tetragonal CrFeAs [P4/nmm], (100) surface, 3.6 Å thick by PBEsol → avg. NN distance r<sub>NN</sub> 2.338 Å, vertical distance between the film's topmost and bottommost nuclei 2.786 Å, shortest interatomic distance d<sub>min</sub> 2.285 Å
rhombohedral SnZnTe<sub>2</sub> [R3m] by PBE0@PBE → calculated band gap E<sub>g</sub> 0.78 eV
monoclinic NbWS<sub>2</sub>Te<sub>2</sub> [Cm], nanosheet, thickness of 2 layers by r²SCAN+rVV10 → density of electronic states g(E) within roughly 0.2 eV on either side of the Fermi level 0.579 states/eV per atom
trigonal SnNbS<sub>4</sub> [P3m1], substitutional indium impurity at the niobium site, 1 in every 4 substituted by rev-vdW-DF2 → density of electronic states g(E) within roughly 0.4 eV on either side of the Fermi level 0.245 states/eV per atom
3R-TaS2 [R3m], sheet, 1 layer by LDA (remark: doubtful: it includes the strain energy of another functional's geometry) → E<sub>f</sub> -1.18 eV atom⁻¹
rhombohedral Sb [R-3m], (11-20) surface, 4.4 Å film by LDA → density of electronic states g(E) within roughly 0.2 eV on either side of the Fermi level 0.302 states/eV per atom
ZrTiSi2 [P21/m], (010) surface, 7.4 Å film by PW91 → density of electronic states g(E) within roughly 0.2 eV on either side of the Fermi level 0.601 states/eV per atom
w-boron nitride, (10-10) surface, 8.9 Å thick by revPBE → electron affinity χ 2.55 eV; vs measured: BN (cubic, F-43m): electron affinity = -0.3 eV
trigonal ordered AgGa<sub>0.5</sub>Al<sub>0.5</sub>O<sub>2</sub> [P-3m1] by SevenNet-l3i5 (machine-learned potential) → modulus of rigidity (Hill average) 48.34 GPa, aggregate Young's modulus Y (VRH) 130.6 GPa, elastic stiffness constant C<sub>11</sub> 237.0 GPa, elastic stiffness constant C<sub>12</sub> 81.67 GPa, elastic stiffness constant C<sub>13</sub> 74.01 GPa, elastic stiffness constant C<sub>33</sub> 407.3 GPa
GdVO4 [I41/amd], (110) surface, 10.3 Å film by PBE → avg. NN distance r<sub>NN</sub> 1.823 Å, vertical distance between the film's topmost and bottommost nuclei 9.673 Å, shortest interatomic distance d<sub>min</sub> 1.707 Å
galena (PbS) [Fm-3m], neutral O interstitial, 32-atom cell by PBE0 → calculated widest gap in the density of states around E<sub>F</sub> 1.509 eV, calculated energy separation between the highest filled and lowest empty states 1.509 eV; vs measured: undoped PbS (NaCl type, Fm-3m): band gap = 0.42 eV (300 K, direct)
Ta2W3Ge2Si8 [Fmm2] by SevenNet-l3i5 (machine-learned potential) → B<sub>0</sub> 207 GPa
monoclinic ordered Zr<sub>0.5</sub>Ti<sub>0.5</sub>Ge<sub>0.5</sub>Si<sub>1.5</sub> [C2], (100) surface, 4.3 Å thick by PBE → electron work function 3.95 eV
rutile GeO2 [P42/mnm], (001) surface, 7.3 Å film by PBE+D3(BJ) → E<sub>vac</sub> − E<sub>VBM</sub> 7.05 eV
Cd8SSeTe6 [Pmm2], neutral Te vacancy (site 3 of 3), 32-atom cell by PBE → mean outward relaxation of the nearest neighbours around the defect -0.129 Å, largest host-atom relaxation distance 0.883 Å
rhombohedral TiMnO<sub>3</sub> [R3c], neutral manganese vacancy, supercell size: 40 atoms by PBEsol → M<sub>tot</sub> per cell 3.001 Bohr magnetons, largest on-site spin moment 4.164 Bohr magnetons
wurtzite BAs [P63mc] by PBEsol → calculated widest gap in the density of states around E<sub>F</sub> 1.037 eV, calculated energy separation between the highest filled and lowest empty states 1.037 eV; vs measured: BAs (cubic (zinc blende), F-43m): band gap = 1.82 eV (single crystal, 300 K, UV-visible absorption)
hexagonal NbMoS<sub>4</sub> [P-6m2], neutral oxygen interstitial defect, 24-atom supercell at +3% (0001) epitaxial strain by r2SCAN → density of electronic states g(E) within roughly 0.4 eV on either side of the Fermi level 0.281 states/eV per atom
Zr3Ru3VSi2 [P-62m] by PET-MAD-S 1.6 (machine-learned potential) → modulus of rigidity (Hill average) 97.89 GPa, aggregate Young's modulus Y (VRH) 247.5 GPa, elastic stiffness constant C<sub>11</sub> 315.2 GPa, elastic stiffness constant C<sub>12</sub> 89.58 GPa, elastic stiffness constant C<sub>13</sub> 120.5 GPa, elastic stiffness constant C<sub>33</sub> 283.7 GPa
rhombohedral ordered Hf<sub>0.6</sub>Zr<sub>0.4</sub>N [R-3m], neutral hafnium vacancy (site 1 of 2), 30-atom supercell, referenced to the pure elements by LDA (remark: doubtful: it includes the strain energy of another functional's geometry) → E<sub>form</sub> 3.68 eV
ordered PtGe<sub>0.5</sub>Si<sub>0.5</sub>, (100)-oriented slab, roughly 7 angstroms thick, using the ordered phase's crystallographic axes, outermost germanium atoms replaced by tin by LDA → avg. NN distance r<sub>NN</sub> 2.415 Å, vertical height h between the lowest and highest atoms 6.319 Å, nearest-neighbour separation between a substitutional atom and the host film 2.683 Å
B2 nickel monoaluminide, neutral nickel vacancy, supercell size: 32 atoms by r2SCAN → density of electronic states g(E) within roughly 0.4 eV on either side of the Fermi level 0.411 states/eV per atom
beta-YPS, (110) surface, 10.7 Å thick by HSE03 → electron affinity χ 1.68 eV
zinc-blende CdS [F-43m], P substituting for S, 1 in 16 by PBEsol+D3(BJ) → calculated widest gap in the density of states around E<sub>F</sub> 0.879 eV, calculated energy separation between the highest filled and lowest empty states 0.000 eV; vs measured: undoped CdS (zincblende, F-43m): band gap = 2.4 eV (300 K, direct)
alpha-tin(II) oxide [P4/nmm], substitutional indium impurity at the tin site, In doping level: 12.5% by PBE+D3(BJ) → density of electronic states g(E) within roughly 0.4 eV on either side of the Fermi level 0.117 states/eV per atom
SrCaTi2O6 [I-42m] by PET-OMAD-S+D3(BJ) (machine-learned potential) → volume per atom 11.2 Å³ per atom
1T-chromium ditelluride [P-3m1] by r²SCAN+rVV10 → volume per atom 26.0 Å³ per atom
C49 zirconium disilicide, substitutional tin impurity at the silicon site (next to 4 Si and 4 Zr), 1-in-20 doping, with +1.2% equibiaxial strain parallel to (001) by PBE → energy of substitution 0.62 eV
α-germanium(II) selenide [Pnma], neutral germanium vacancy, supercell of 32 atoms, under selenium-rich conditions by MACE-MPA-0 (machine-learned potential) (remark: doubtful: it includes the strain energy of another functional's geometry) → E<sub>form</sub> 0.04 eV
PbGeSi4N8 [Pm] by PET-MAD-S 1.6 (machine-learned potential) → E<sub>f</sub> -0.56 eV atom⁻¹
orthorhombic NbTi<sub>3</sub>O<sub>8</sub> [Cmmm], neutral hydrogen interstitial defect, 24-atom supercell, referenced to the pure elements by BLYP (remark: doubtful: it includes the strain energy of another functional's geometry) → E<sub>form</sub> 0.98 eV
trigonal BaNbSbO<sub>6</sub> [P312] by PBE → orientationally averaged effective hole mass (harmonic average) 2.023 m0, modulus of rigidity (Hill average) 34.33 GPa, aggregate Young's modulus Y (VRH) 90.50 GPa, max. Γ phonon freq. (computed cell) 681.1 cm⁻¹, ν<sub>VRH</sub> 0.318, longitudinal sound speed in the polycrystalline material 5.025 km/s